At the vdW-DF2 level, AuH2Li (No. 166) (-1% uniaxial strain along [11-20]) shows a theoretical Eg of 1.21 eV.

According to PBEsol+SOC, Fe2Y3Zn (No. 123) has a theoretical Eg of 0.00 eV.

According to HSE06, zinc-blende ZnS (F-43m) (-3% biaxial strain in the (111) plane) has a theoretical Eg of 3.41 eV. In the lab, unstrained ZnS (F-43m) shows a band gap of 3.7 eV (295 K, optical transmission).

According to HSE06, BaSrHfPtO6 (Cm) has a theoretical Eg of 3.50 eV.

According to TASK, hexagonal BMg3N3 has a theoretical Eg of 2.99 eV.

According to HSEsol+SOC, TaRu5 (P4/mmm) has a theoretical Eg of 0.00 eV.

At the DD-RSH-CAM level, BaSe (No. 194) shows a theoretical Eg of 3.05 eV. Measurements on BaSe (NaCl type, Fm-3m) find a band gap of 3.42 eV (single crystal, 2 K, indirect, X conduction band to Γ valence band).

At the rVV10 level, Se5S3 (P1) shows a theoretical Eg of 1.24 eV.

According to N12, Al3GaIn2Sr2Zn2 (No. 5) has a theoretical Eg of 0.00 eV.

According to r2SCAN+SOC, Co3Cu (No. 123) has a theoretical Eg of 0.00 eV.

According to M06-SX, I4MnRb2 (No. 139) (-0.75% biaxial strain in the (001) plane) has a theoretical Eg of 4.02 eV.

At the PBEsol level, matlockite-type BaFI (P4/nmm) shows a theoretical Eg of 3.76 eV.